cubic ScTaAl4 (F-43m, No. 216); HSE06; average volume per atom: 16.6 Å³/atom
In6AsSb5 (Pmm2); PET-MAD-S 1.6 (machine-learned potential); bulk modulus B: 45 GPa
Zr2Se3Te (P-6m2); MS2 (remark: doubtful: it includes the strain energy of another functional's geometry); formation enthalpy: -1.15 eV per atom
Hf2TeSe (Pc); PBEsol; bulk modulus B: 124 GPa
tetragonal CdBiO2I (I4mm, No. 107); DSH; calculated band gap: 2.69 eV [measured: CdBiO2I (alloy, I4/mmm): band gap = 2.52 eV (nanostructure, optical absorption edge)]
hexagonal Zr4AgSnC2 (P-6m2, No. 187); PBEsol; bulk modulus B: 132 GPa
orthorhombic GaAl2N3 (Imm2, No. 44); r2SCAN+rVV10; formation enthalpy: -1.34 eV per atom
Cu2SbPS8 (C2); rVV10; formation enthalpy: -0.15 eV per atom
orthorhombic HfVPt2 (Imma, No. 74); WC; N(E) within ~0.4 eV of E_F: 0.756 states/eV per atom
orthorhombic PbCd3Se2Te2 (Amm2, No. 38); PET-MAD-S 1.6 (machine-learned potential); frequency of the lowest Γ-point optical mode (negative values denote imaginary frequencies): 20.89 cm^-1; lattice thermal conductivity at 300 K, averaged over x, y and z: 1.254 W/m-K; mean κ_lat of the monoisotopic crystal at T = 300 K: 1.260 W/m-K
orthorhombic Zn2ZrO4 (Imma, No. 74); SevenNet-0 (machine-learned potential); isotropic shear modulus μ (Hill approximation): 45.90 GPa; E_Hill: 123.9 GPa; VRH Poisson's ratio: 0.350; speed of sound (longitudinal, polycrystalline): 6.016 km s⁻¹; aggregate shear-wave velocity V_S: 2.889 km s⁻¹; elastic-constant Debye temperature T_D: 418.5 K
Ti3WIn2 (P4/mmm); HSE06; N(E) within ~0.2 eV of E_F: 0.451 states/eV per atom
trigonal NbWSSe3 (P3m1, No. 156), at 8 GPa; HSE06+D3(BJ); N(E) within ~0.2 eV of E_F: 0.326 states/eV per atom
hexagonal ordered In1.5Al0.5O3 (P-6m2, No. 187); r2SCAN; frequency of the lowest Γ-point optical mode (negative values denote imaginary frequencies): 83.73 cm^-1
AlB2-type ZrB2 (P6/mmm); TPSS; N(E) within ~0.2 eV of E_F: 0.101 states/eV per atom
MgNaN (Ama2); r2SCAN; average volume per atom: 16.8 Å³/atom